WSe2 (P-6m2), at 4 GPa | DFT (r2SCAN) | computed bandgap energy 1.25 eV [measured: WSe2 (P-6m2): optical gap = 1.74 eV (film, 1 layer, 0 K, photoluminescence of the neutral exciton)]